Calculated properties

We ran PBEsol+DMFT on a neutral O vacancy in AgCuO2 (P63/mmc) (32-atom cell) and found that its largest lasting moment of a d shell in the paramagnet is 0.725 μB and its largest instantaneous moment of a d shell is 1.027 μB. We ran r²SCAN+rVV10+SOC on Pb substituting for Bi in Ba5Bi3 (P63/mcm) (1 in 12) and found that its density of states within about 0.4 eV of the Fermi level is 0.389 states/eV per atom. We ran TM on MnP-type VS and found that its density of states within about 0.2 eV of the Fermi level is 0.895 states/eV per atom. We ran HSE06 on a neutral Va_Si center (site 4 of 5) in monoclinic Ge9Si5 (Cm) (42 atoms per supercell) (remark: doubtful) and found that its net spin moment of the cell is 0.500 μB and its largest spin moment on one atom is 0.140 μB. We ran OFR2 on hexagonal Ta3Te4 (P63/m) and found that its calculated band gap is 0.0 eV. We ran PBEsol on a neutral I vacancy in TlMnSbI6 (P312) (27-atom cell) (remark: doubtful: the moment doesn't fit the electron count, so bands are partly filled on this k-mesh) and found that its net spin moment of the cell is 15 μB and its largest spin moment on one atom is 4.448 μB. When Cl substituting for F in elpasolite-type K2LiFeF6 (Fm-3m) (1 in 24) is calculated with r2SCAN, the substitution energy is 2.8 eV. When Mg4Zr4ZnCd (Cmmm) is calculated with LDA (remark: doubtful: it includes the strain energy of another functional's geometry), the formation energy is -0.1 eV per atom. We ran PBEsol on a neutral Va_Cu center (next to 2 Al and 10 Cu) in cubic Cu7Al (Fm-3m) (supercell of 32 atoms, under copper-rich conditions) and found that its formation energy is 1.2 eV. When cubic MnCo2 (Fd-3m) is calculated with r2SCAN, the density of states within about 0.4 eV of the Fermi level is 0.737 states/eV per atom, the spin polarisation near the Fermi level is -62.54 % and the largest spin moment on one atom is 3.710 μB. When an Al_Ge center in orthorhombic ZrGe (Pnma) (1 out of 16) is calculated with r²SCAN+SOC, the density of states within about 0.4 eV of the Fermi level is 0.321 states/eV per atom. We ran r²SCAN+SOC on Ga substituting for B in β-WB (Cmcm) (1 in 14) and found that its density of states within about 0.4 eV of the Fermi level is 0.360 states/eV per atom. When a neutral Va_Cl center (site 1 of 2) in rhombohedral K2TlSbCl6 (R3) (30-atom host supercell, chemical potentials taken from the elemental phases) is calculated with r²SCAN+D3(BJ)-ATM, the formation energy is 2.9 eV. When Bi substituting for Se (next to 3 Pt) in Sn4PtS8Se2 (P3m1) (1 in 6) is calculated with SCAN+rVV10 (remark: doubtful: it includes the strain energy of another functional's geometry), the substitution energy is 1.2 eV. We ran r2SCAN on a neutral Tl vacancy (10-fold site) in Sr5Tl3 (Fmmm) (32-atom cell, Sr-rich) and found that its formation energy is 0.3 eV. We ran GAM on the (11-20) rhombohedral LaCrAs2 surface (R-3m) (6.0 Å thick film) and found that its density of states within about 0.2 eV of the Fermi level is 0.707 states/eV per atom, its spin polarisation near the Fermi level is 52.85 % and its largest spin moment on one atom is 3.632 μB. When Sc8TiC6 (P1) (middle pair) is calculated with PBEsol, the shortest distance between the two Ti atoms is 5.253 Å. When triclinic SrSbVO5 (P-1) is calculated with r2SCAN, the hole mass (harmonic mean over directions) is 1.475 m_e. When cubic PtGe2 (Fm-3m) is calculated with r2SCAN, the formation energy is -0.3 eV per atom. When the (100) tetragonal Cs3ReO4 surface (I-42m) (13.4 Å thick film) is calculated with HSE06, the calculated band gap is 2.1 eV. As measured, CaIrO3 (Cmcm) has a saturation moment per atom of 0.008 μB (polycrystal, 5 K, SQUID magnetometry). When orthorhombic CaIrO3 (Cmcm) is calculated with rMS-RPBEl, the magnetic moment is 0.2 μB per atom. When trigonal PtAu2 (P-3m1) is calculated with PET-OMat-S (machine-learned potential), the volume is 17 Å³ per atom. We ran r2SCAN on a (110)-cut slab of ZrTaC (~9 Å thick, indexed on the ordered crystal's axes) and found that its calculated band gap is 0.0 eV. We ran r²SCAN+D4 on a Zn_Cd center (4-fold site) in orthorhombic Cd2OS (Pnma) (1 out of 16) and found that its calculated widest gap near the Fermi level is 0.720 eV and its calculated gap between filled and empty levels is 0.720 eV.